Computed values

optB88-vdW gives SnGeN2 (space group I-42d) (remark: doubtful: the gap is so narrow that the bands may be crossed or inverted) a theoretical E_g^dir of 0.699 eV.

PET-OMAD-S+D3(BJ) (machine-learned potential) predicts that InGaN2 (space group P3m1) (+1.2% uniaxial strain along [0001]) (remark: without LO-TO splitting) has a maximum zone-center phonon frequency (no LO-TO splitting) of 649 cm-1.

DFT-PBE predicts that FeCoNi (space group I4mm) has a lattice constant a of 2.868 Å, a length of lattice vector c of 8.307 Å, a crystal density of 8.434 g/cc and an average distance from each atom to its closest neighbor of 2.424 Å.

DFT-r2SCAN predicts that Lu2TaPO8 (space group Cm) has a hole effective mass (harmonic mean over directions) of 2.946 m₀.

GLLB-SC gives SiMoN2H4 (space group Amm2) a hole effective mass (harmonic mean over directions) of 1.070 m₀.

MACE-MPA-0 (machine-learned potential) predicts that Cd3In2SiO8 (space group Cm) has a ΔE_f of -1.50 eV/atom.

DFT-PBEsol gives gallium(III) antimonide-I (-1% biaxial strain in the (001) plane) a V/N of 28.2 Å³/atom.

LAK gives a 2D slab of ZrSn2S6 a theoretical E_g^dir of 2.000 eV.

DFT-PBE predicts that Mo2Ir2NiSi4 (space group P3m1) has a DOS within ~0.2 eV of E_F of 0.472 states/eV per atom.

DFT-PBEsol gives TiTa2AlC2 (space group P3m1) (+2.25% shear strain between [11-20] and [0001]) a DOS within ~0.4 eV of E_F of 0.332 states/eV per atom, a strain energy E_s of 3.363 meV/atom and a σ_shear of 3.708 GPa.

revPBE predicts that lead(II) metasilicate (PbSiO3) (space group R32) has a V/N of 12.4 Å³/atom. In the lab, PbSiO3 (P2/c) shows a volume of 14.79 Å³/atom (diffraction).

DFT (LDA) predicts that KLaHf2O6 (space group Pmm2) has a V/N of 13.3 Å³/atom.

PET-OMat-S+D3(BJ) (machine-learned potential) gives GeSi7C8 (space group R3m) a V/N of 10.5 Å³/atom.

HSE06@PBE predicts that GeSi2O6 (space group C2) (+2% biaxial strain in the (001) plane) has a theoretical energy gap of 6.41 eV.

DFT-PBEsol gives ScInGa2O6 (space group R3) (remark: without LO-TO splitting) a maximum zone-center phonon frequency (no LO-TO splitting) of 633 cm-1.

rigid-ion Morse (force field) gives SnGeTi2O8 (space group Pmmm) (+0.8% uniaxial strain along [001]) a strain energy E_s of 0.866 meV/atom and a σ (uniaxial, tension positive) of 3.263 GPa.